First-principles data

formula, space group, system, functional, calculated VBM–CBM gap [eV], expt.
gallium telluride, -, "2D sheet, biaxial in-plane strain ε = +3%", hybrid DFT (HSE06), 1.93, -
lithium indium oxide, I4₁/amd, 20 GPa, DFT (LDA), 2.56, "LiInO2 (tetragonal, I41/amd) at ambient pressure: band gap 4.0 eV (powder, UV-vis diffuse reflectance)"
calcium ruthenium trioxide, I4/mcm, same cell size and shape as SrRuO₃, revPBE, 0.00, "unstrained CaRuO3 (Pnma): band gap 0 eV (a metal, no gap)"
diamond cubic Si, Fd-3m, -, revPBE, 0.68, band gap 1.11 eV (300 K)
lanthanum oxide, P6/mmm, "ε_biax = +2% in the (0001) plane, all other strains zero", HSE06@PBE, 3.07, unstrained La2O3 (P-3m1): band gap 6.0 eV (approximate)
GaIn₂Sb₃, Cc, +0.5% isotropic strain within the (010) plane, DFT (LDA), 0.00, -
Ba₂HfO₆Pb, P4/mmm, -, hybrid DFT (HSE06), 2.87, -
AlB3N4, C2/m, at 2 GPa, HSE06@PBE, 3.42, -